DFT results

Nb4V2C3N3 (space group No. 12), (100) surface, slab thickness = 4.6 Å
functional: PBEsol
calculated energy band gap: 0.00 eV

CoAl6 (space group No. 12), (001) surface, slab thickness = 19.0 Å
functional: PBE
calculated energy band gap: 0.00 eV

TiSnTeSSe2, 2D sheet
functional: HSE06
remark: doubtful: the step to a band edge, which was taken from another method's bands, may not hold here
calculated energy band gap: 0.28 eV

VTaNbC3 (space group No. 44)
functional: PBE
calculated energy band gap: 0.00 eV

cadmium orthosilicate (Cd2SiO4) (space group No. 74)
functional: HSE06@PBE
calculated energy band gap: 2.12 eV

zirconium titanate (ZrTiO4) (space group No. 119)
functional: LDA+U
calculated energy band gap: 2.46 eV
experiment: ZrTiO4 (alloy, Pbcn): band gap 3.65 eV (diffuse reflectance at room temperature)

LiSr2ReO6 (space group I4/m)
functional: PBE
calculated energy band gap: 1.93 eV

In2PAs (space group No. 6)
functional: RPBE
calculated energy band gap: 0.37 eV

tetragonal lanthanum dicarbide (space group No. 139), (110) surface, slab thickness = 5.5 Å
functional: PBE
calculated energy band gap: 0.00 eV
experiment: bulk LaC2 (I4/mmm): band gap 0 eV (a metal, no gap)

zinc-blende gallium arsenide (space group No. 216), (110) surface, slab thickness = 10.2 Å
functional: HSE06@PBE
calculated energy band gap: 1.40 eV
experiment: bulk GaAs (zincblende, F-43m): band gap 1.43 eV

tetradymite-type Sb2SeTe2 (space group No. 166), 2D sheet, 1L
functional: LDA (VWN)
calculated energy band gap: 0.62 eV
experiment: bulk Sb2SeTe2 (R-3m): band gap 0.34 eV (296 K, optical transmission)

TiMnGa2 (space group No. 47), (110) surface, slab thickness = 8.8 Å
functional: PBE
remark: doubtful
calculated energy band gap: 0.00 eV

GeSiN2O, (100) slab, with a thickness of about 10 Å, orientation given in the ordered crystal's own axes
functional: PBE0@PBE
calculated energy band gap: 5.14 eV

Pb4Hf2Sb2O13 (space group No. 44)
functional: PBEsol
calculated energy band gap: 1.42 eV

Si (space group C2/m), (001) surface, 11.1 Å film, hydrogen-capped
functional: HSE06@PBE
calculated energy band gap: 1.79 eV
experiment: bulk Si (Fd-3m): band gap 1.1 eV (bulk)

PdAu (space group No. 187)
functional: PBEsol
calculated energy band gap: 0.00 eV

K3NaTe2O6 (space group No. 147)
functional: HSE06@PBE
calculated energy band gap: 4.76 eV

cadmium oxide (CdO) (space group No. 225), (001) surface, slab thickness = 14.1 Å
functional: PBE
calculated energy band gap: 0.00 eV
experiment: bulk CdO (Fm-3m): band gap 0.84 eV (100 K, thermoreflectance)

rock-salt NbC (space group Fm-3m), (001) surface, 9.0 Å film
functional: r2SCAN
calculated energy band gap: 0.00 eV
experiment: bulk NbC (Fm-3m): band gap 0 eV (a metal, no gap)

Pb3S2Se (space group No. 71), (010) surface, slab thickness = 6.0 Å
functional: PBEsol
calculated energy band gap: 1.36 eV

Sb4Te5Se, sheet
functional: PBE+D3
calculated energy band gap: 0.83 eV

Al5P3Sb2 (space group I-4m2)
functional: HSE06+D3(BJ)
calculated energy band gap: 1.61 eV

B4 zinc oxide, (10-10) surface, slab thickness = 11.2 Å
functional: GLLB-SC
calculated energy band gap: 2.46 eV
experiment: bulk ZnO (P63mc): band gap 3.2 eV (bulk)

SnGeS2TeSe, 2D sheet
functional: revPBE+D3
calculated energy band gap: 0.00 eV